Simulation summary

[PBEsol] Sc3Ti2N3O4 (I-4m2), pressurized to 8 GPa: theoretical band gap E_g = 0.3 eV
[HSE06] PbCdSeTe (R3m), pressurized to 8 GPa (remark: doubtful: the k-points may have missed a band edge, or a crossing of bands): theoretical band gap E_g = 0.2 eV
[r2SCAN+D3(BJ)] tetragonal BiOCl (P4/nmm), +4.5% uniaxial strain along [110]: theoretical band gap E_g = 2.9 eV; vs experiment: unstrained BiOCl (P4/nmm): band gap = 3.2 eV (approximate value)
[PBE+D3(BJ)] MgSnO2 (P4mm): theoretical band gap E_g = 1.8 eV
[HSE06] alumotantite (AlTaO4): theoretical band gap E_g = 5.0 eV
[GLLB-SC] ordered Ga0.5Al0.5N (P3m1): theoretical band gap E_g = 4.6 eV
[PW91] HfNbN2 (R-3m): theoretical band gap E_g = 0.0 eV
[optB88-vdW] PbGe4 (I-4m2), +3.6% (001) biaxial strain, out-of-plane dimension fixed: theoretical band gap E_g = 0.0 eV
[PBEsol] HfGeO4 (Cmmm): theoretical band gap E_g = 1.6 eV
[HSE06@PBE] Mg3CdGe4O8 (Pm): theoretical band gap E_g = 2.3 eV
[HSE06@PBE] LaYO3 (P3m1), ε_biax = -3.6% in the (0001) plane: theoretical band gap E_g = 6.0 eV
[r2SCANh] CdZnSSe (Pmm2), +1.6% uniaxial strain along [001]: theoretical band gap E_g = 1.9 eV; vs experiment: Cd0.5Zn0.5S0.5Se0.5 (wurtzite, P63mc): band gap = 2.43 eV (film, 300 K, optical transmission)
[PBEsol] Zr2SbN2 (I4/mmm), pressurized to 2 GPa: theoretical band gap E_g = 0.0 eV
[LDA] PtNiSi2 (P4mm): theoretical band gap E_g = 0.0 eV
[r2SCAN] Ti2ZrCN2 (P3m1), +2% uniaxial strain along [1-100]: theoretical band gap E_g = 0.0 eV
[PBEsol] Li2CoNiO4 (P-3m1): theoretical band gap E_g = 0.0 eV
[HSE06] ordered CdS0.5Te0.5 (P3m1): theoretical band gap E_g = 0.8 eV
[HSE06@PBE] NaInBr4 (P3m1), -1.5% strain along [11-20], no Poisson relaxation: theoretical band gap E_g = 0.9 eV
[r2SCAN+D3(BJ)+SOC] Zr3S2Se4 (P-3m1), fixed Pt3S2Se4 cell: theoretical band gap E_g = 0.0 eV
[PBE] OsS2 (Pa-3), fixed FeS2 cell: theoretical band gap E_g = 0.0 eV; vs experiment: unstrained OsS2 (pyrite, Pa-3): optical gap = 2.0 eV (polycrystal)
[rev-vdW-DF2] ZrSiC2 (P3m1): theoretical band gap E_g = 0.2 eV
[HSE03] Sc3SbSe3Te3 (Pm): theoretical band gap E_g = 1.2 eV
[r2SCAN] 1T-WS2 (P-3m1): theoretical band gap E_g = 0.0 eV; vs experiment: WS2 (phase not stated): band gap = 1.4 eV (bulk)
[HSE06@PBE] ordered In0.5Al0.5N (Pna21): theoretical band gap E_g = 2.8 eV; vs experiment: In0.5Al0.5N (alloy, wurtzite, P63mc): optical gap = 2.56 eV (film, sputtered on sapphire, degenerate n-type 10^20-10^21 cm-3, Burstein-Moss shifted)
[PW91] MgAgAs-type LuAuSn, uniaxial strain ∥ [001]: +0.8%: theoretical band gap E_g = 0.0 eV
[PBE] Mg4SSe2Te (Pm): theoretical band gap E_g = 1.8 eV
[PBE0@PBE] CdZnSn2O6 (R3), shear strain of +3.6% between the [0001] and [11-20] directions: theoretical band gap E_g = 3.4 eV
[HSE06] ScTlS2 (P63/mmc), ε_biax = +2% in the (10-10) plane: theoretical band gap E_g = 1.4 eV; vs experiment: unstrained ScTlS2 (P63/mmc): band gap = 1.51 eV (optical)
[MS2] CdRuP2 (R3m): theoretical band gap E_g = 0.0 eV
[GW (G0W0@PBE)] cubic BaSnO3: theoretical band gap E_g = 1.4 eV; vs experiment: band gap = 3.17 eV (cubic perovskite, single crystal, 5 K, optical absorption)
[PBE] In4GaAs2Sb3 (R3m), ε_biax = +1% in the (001) plane: theoretical band gap E_g = 0.0 eV
[rSCAN] Au3PdSn4 (P-3m1): theoretical band gap E_g = 0.0 eV